{"compound": "manganese orthosilicate", "space_group": "Fddd", "method": "r2SCAN", "bulk modulus [GPa]": 133, "expt.": "Mn2SiO4 (Pnma): bulk modulus 128 GPa (300 K, isothermal, isotropic average)"}
{"compound": "Hf1 Mn1 N5 Ti4", "space_group": "P4/nmm", "method": "r2SCAN", "bulk modulus [GPa]": 231}
{"compound": "La2PtO5", "space_group": "I4/mcm", "method": "r2SCAN", "volume [Å³/atom]": 16.1}
{"compound": "Ge1 Sb2 Ti5", "space_group": "I4/mcm", "method": "r2SCAN", "net moment [μB/atom]": 0.00}
{"compound": "TlBiTe2", "space_group": "R-3m", "method": "r2SCAN", "shear modulus [GPa]": 14, "Young's modulus [GPa]": 36}
{"compound": "Ta8Mn7In5", "space_group": "Pmmm", "system": "double counting: fixed, bands: pbesol, kelvin: 600", "method": "PBEsol+DMFT at 600 K with a fixed double counting", "magnetic ions' share of the states at the poorer edge of the gap by DMFT, taken as 0 if there is no gap or a wide band sets it [%]": 0.00}
{"compound": "tin carbide", "space_group": "P-3m1", "method": "r2SCAN+rVV10", "energy of formation [eV/atom]": 0.28}
{"compound": "Al4 Ge1 O8", "space_group": "P2₁/c", "method": "HSE06", "energy of formation [eV/atom]": -2.79}
{"compound": "chromium(III) selenide", "space_group": "P-31c", "method": "r2SCAN", "largest atomic moment [μB]": 3.02, "magnetisation [T]": 0.68, "size of the spin polarisation at Fermi level [%]": 99, "lead of parallel spins over the best other order [meV per magnetic atom]": 14, "expt.": "Cr2Se3 (R-3): ordered moment 2.6 μB (for Cr, 6.5 K, quoted from the magnetic structure study of Adachi et al.)"}
{"compound": "dihafnium silicide(332) slab", "space_group": "I4/mcm", "method": "r2SCAN", "work function [eV]": 4.08}
{"compound": "Ti2MoCr", "space_group": "Cmmm", "method": "r2SCAN", "energy of formation [eV/atom]": 0.05}
{"compound": "C1 V1 Zn1", "space_group": "P-3", "method": "r2SCAN", "energy of formation [eV/atom]": -0.32}
{"compound": "Hf2Mn3Si", "space_group": "R-3m", "method": "r2SCAN", "gain of the unstrained order over the lowest collinear one [meV per magnetic atom]": 0.0}
{"compound": "Ag2 Fe1 Mg1", "space_group": "Pmma", "method": "r2SCAN", "density [g/cm³]": 7.58, "energy above competing phases [meV/atom]": 32, "cohesive energy [eV/atom]": 3.11}
{"compound": "Ge2 Ti5", "space_group": "Pnma", "system": "non-spin-polarized", "method": "r2SCAN+rVV10", "volume [Å³/atom]": 16.4}
{"compound": "Ge1 O2 Zn1", "space_group": "P1", "method": "r2SCAN", "energy of formation [eV/atom]": -1.44}
{"compound": "Mg3 Mo1 N4", "space_group": "C2/m", "method": "r2SCAN", "volume [Å³/atom]": 10.0}
{"compound": "Ge3 N5 Y1", "space_group": "Pna2₁", "method": "r2SCAN", "density [g/cm³]": 5.45, "energy above competing phases [meV/atom]": 107, "cohesive energy [eV/atom]": 4.87}
{"compound": "CdTi2Se4", "space_group": "C2/m", "method": "r2SCAN", "shear modulus [GPa]": 25, "Young's modulus [GPa]": 65}
{"compound": "Ga1 Pd2 Sc1(111) slab", "space_group": "Fm-3m", "method": "r2SCAN", "surface energy [J/m2]": 1.51}
{"compound": "molybdenum dioxide", "space_group": "Pbcn", "method": "r2SCAN+U", "density [g/cm³]": 6.14, "states at Fermi level [per eV per atom]": 0.043, "expt.": "MoO2 (P21/c): density 6470 kg/m³, or 6.47 g/cm³ (298 K)"}
{"compound": "Fe1 Ni3 Sn4", "space_group": "P-3m1", "method": "r2SCAN", "energy of formation [eV/atom]": -0.10}
{"compound": "Cr1 Ga2 N2 V3", "space_group": "P3m1", "method": "r2SCAN", "volume [Å³/atom]": 11.7}
{"compound": "Cs4MgTl4Sn8", "space_group": "Immm", "method": "HSE06", "calculated least direct gap [eV]": 1.39, "calculated band gap with spin-orbit coupling [eV]": 1.24}